According to r2SCAN, Ti3VC4 (space group Cmmm) has a total magnetic moment per atom of 0.00 μB/atom.
At the Boltzmann equation in the hybrid HSE06, with Rh's mass set to 45 level, NiRhTeO₆ (space group No. 102) (temperature: 300, mass of: Rh, mass: 45.0) shows a mean relative phonon linewidth at 300 K (BTE, HSE06, one element's mass changed) of 0.76 %, a coherence fraction κC/κL at 300 K (HSE06 phonon BTE, one element's mass changed) of 1.06 %, a four-phonon scattering fraction for heat-carrying phonons at 300 K (BTE, HSE06, one element's mass changed) of 2.6 % and a 50% heat accumulation mean free path Λ50 at 300 K from the Boltzmann transport equation (HSE06, mass substitution on one element) of 106.1 nm.
According to r2SCAN, NbPSe (space group Immm) has a G of 80 GPa and a Young's modulus E of 200 GPa.
At the r2SCAN+rVV10 level, the (110) ordered Cu₃Ta₀.₅Nb₀.₅Te₄ surface (space group No. 115) shows a surface energy of 0.56 J m⁻².
According to r2SCANh, LaTa₃O₉ (space group No. 62) has a calculated bandgap of 4.15 eV. Experimentally, LaTa3O9 (perovskite) has a band gap of 3.87 eV.
At the r2SCAN level, ilmenite-type LiAsO3 (space group R-3) shows a total magnetic moment per atom of 0.00 μB/atom.
According to HSE06, orthorhombic yttrium tungstate has a calculated Eg^dir of 6.23 eV and a calculated fundamental gap including spin–orbit effects of 6.16 eV.
At the r2SCAN level, Sr₃Zr₂O₇ (space group No. 139) shows a ρ of 5.16 g/cm3, an E_hull (compound itself excluded from the hull) of 37 meV atom⁻¹ and a cohesive energy of 6.51 eV atom⁻¹.
According to r2SCAN, Hf₂Fe₃Si (space group No. 194) has a ρ of 10.84 g/cm3, an E_hull (compound itself excluded from the hull) of -15 meV atom⁻¹, a cohesive energy of 5.75 eV atom⁻¹ and an electronic DOS g(EF) of 0.34 per eV per atom.
According to r2SCAN, Li₆NBr₃ (space group No. 14) has a volume of 17.7 Å³/atom. In experiments on Li6NBr3 (Fm-3m), the volume is 17.59 Å³/atom (diffraction).
At the r2SCAN level, the (213̄0) α-silicon nitride surface (remark: may be polar) shows a surface energy of 2.97 J m⁻². In experiments on Si3N4 (phase not stated), the mean surface energy is 1.8 J/m² (clean powder).
According to r2SCAN, Be2Ge2As3P (space group C2) has a volume of 19.2 Å³/atom.
At the r2SCAN level, Zr₂Se (space group No. 194) shows a calculated bandgap of 0.00 eV.
At the a photodiode's simulation (drift-diffusion, with HSE06's gap and AMSET on r2SCAN's bands) level, Sr₃Ga₂N₄ (space group No. 52) shows a bandwidth-efficiency product (BEP) of 0.00 GHz and a photodiode quantum efficiency (QE) at 470 nm of 0.00 %.
According to r2SCAN+rVV10, InZrS₂ (space group No. 164) has a heat of formation of -1.32 eV atom⁻¹.
According to r2SCANh, Ca₂ZrO₄ (space group No. 91) (remark: without LO-TO splitting) has a highest-frequency Γ mode without LO–TO splitting of 659 1/cm.
At the r2SCAN+rVV10 level, Zr3AlO (space group Pm-3m) shows a ρ of 6.06 g/cm3, an E_hull (compound itself excluded from the hull) of 157 meV atom⁻¹, a cohesive energy of 6.18 eV atom⁻¹ and an electronic DOS g(EF) of 1.01 per eV per atom.
At the r2SCAN+rVV10 level, HgZn3Se4 (space group Pmn21) shows a ρ of 6.19 g/cm3, an E_hull (compound itself excluded from the hull) of 15 meV atom⁻¹ and a cohesive energy of 2.74 eV atom⁻¹.
According to r2SCAN, the (02-21) surface of Ca2SiO4 (space group P-3m1) (remark: may be polar) has a surface energy of 1.19 J m⁻².
According to r2SCAN+rVV10, the (112) surface of SrRhBi2 (space group Cmcm) has a surface energy of 0.66 J m⁻².
At the vdW-DF-cx level, SiS (space group Pnma) shows a volume of 18.4 Å³/atom.
According to Meep, on PBEsol, Ba₁₁Cd₈Bi₁₄ (space group No. 12) (gap: HSE06, wavelength: 365, period: 100, width: 30, height: 150) has a polarization extinction ratio (PER) of the wire grid at 365 nm of 29.0 dB and a wire-grid polarizer transmittance at 365 nm of 67 %.
According to phonons alone in r2SCAN, at 300 K, Sc₄ZrN₅ (space group No. 71) has an electron λ_mfp (300 K, r2SCAN, any SOC correction applied) of 14.4 nm and an intrinsic (phonon-limited) resistivity ρ at 300 K of 15.89 μΩ·cm.
At the r2SCAN+U level, Mn₅(AsO₄)₃Cl (space group No. 176) (remark: without scattering by spins) shows a lattice thermal conductivity along the a axis at 300 K from the Boltzmann transport equation with r2SCAN+U of 2.14 W/(m K), a b-axis κL at 300 K from the phonon BTE with r2SCAN+U of 2.14 W/(m K), a κL along c at 300 K (r2SCAN+U, phonon BTE) of 3.66 W/(m K), a largest eigenvalue of κ_lat (r2SCAN+U, phonon BTE, T = 300 K) of 3.66 W/(m K) and an average lattice thermal conductivity of the isotopically pure crystal at 300 K (BTE, r2SCAN+U) of 2.67 W/(m K).